1. MgSiO3 post-perovskite: rigid-ion Morse (force field) cell volume per atom 9 Å3/atom; vs experiment: MgSiO3 (Pbca): volume 10.41 Å³/atom (diffraction)
2. VCrB2 (Cm): rSCAN (remark: doubtful: it includes the strain energy of another functional's geometry) formation energy per atom -0.7 eV atom⁻¹
3. monoclinic Ti2Nb4Ni9 (#8): MACE-MPA-0 (machine-learned potential) cell volume per atom 13 Å3/atom
4. cubic EuHg (#221), started as CsCl type: r2SCAN cell volume per atom 29 Å3/atom; vs experiment: volume 29.21 Å³/atom (diffraction)
5. monoclinic TiRh2Al5 (#10): rMS-RPBEl cell volume per atom 15 Å3/atom
6. orthorhombic SnSi6C3Ge4 (#44): r2SCAN cell volume per atom 17 Å3/atom
7. monoclinic Ca2Pt2In (#15), +0.5% biaxial strain in the (100) plane: r²SCAN+SOC density of states N(E) averaged over approximately E_F ± 0.2 eV 0.337 states/eV per atom
8. rhombohedral MnInAsSe (#160): PBEsol (remark: not the ground state) formation energy per atom -0.2 eV atom⁻¹